First-principles data

When β1-NiZn is calculated with DFT (PBEsol), the ρ(300 K) is 4 micro-ohm cm. We ran DFT (r2SCAN) on D022 TaAl3 [I4/mmm] (at 9 GPa) (remark: doubtful) and found that its ρ(300 K) is 18 micro-ohm cm. In the lab, TaAl3 (I4/mmm) at ambient pressure shows a resistivity of 141.9 μΩ cm. When hexagonal close-packed yttrium is calculated with DFT (PBEsol), the ρ(300 K) is 51 micro-ohm cm. Experiment gives Y (P63/mmc) a resistivity of 57 μΩ cm (298 K). When rutile rhodium dioxide is calculated with DFT (PBEsol), the ρ(300 K) is 10 micro-ohm cm. Measurements on RhO2 (P42/mnm) find a resistivity of 80 μΩ cm (film, 295 K). When WC-type niobium nitride (at 3 gigapascals) is calculated with DFT (PBEsol) (remark: doubtful), the ρ(300 K) is 29 micro-ohm cm. As measured, NbN (phase not stated) at ambient pressure has a resistivity of 78 μΩ cm. We ran DFT (r2SCAN) on rock-salt hafnium nitride [#225] (at 10 gigapascals) and found that its ρ(300 K) is 13 micro-ohm cm. In the lab, HfN (cubic, Fm-3m) at ambient pressure shows a resistivity of 33 μΩ cm (298 K). When hexagonal AuGeSc [#186] (under biaxial strain of +1% in the (0001) plane) is calculated with DFT (PBEsol) (remark: doubtful), the ρ(300 K) is 60 micro-ohm cm. Measurements on unstrained AuGeSc (P63mc) find a resistivity of 60 μΩ cm (polycrystal, 300 K). When AlCTi2 MAX phase [#194] is calculated with DFT (r2SCAN), the ρ(300 K) is 11 micro-ohm cm. In the lab, AlCTi2 (P63/mmc) shows a resistivity of 39 μΩ cm (300 K). We ran DFT (PBEsol) on B2 RuTi ((001) biaxial strain, ε∥ = +1%, ε⊥ = 0) and found that its ρ(300 K) is 6 micro-ohm cm. We ran DFT (PBEsol) on fcc palladium (uniaxial strain ε = +2.4% along [001]) and found that its ρ(300 K) is 8 micro-ohm cm. As measured, unstrained Pd (fcc, Fm-3m) has a resistivity of 10.8 μΩ cm (273 K). When D022 NbPd3 [I4/mmm] (+3.6% shear strain between [001] and [110]) is calculated with DFT (PBEsol), the ρ(300 K) is 13 micro-ohm cm. When tetragonal AgCuIrRu [#99] is calculated with DFT (PBEsol), the ρ(300 K) is 8 micro-ohm cm.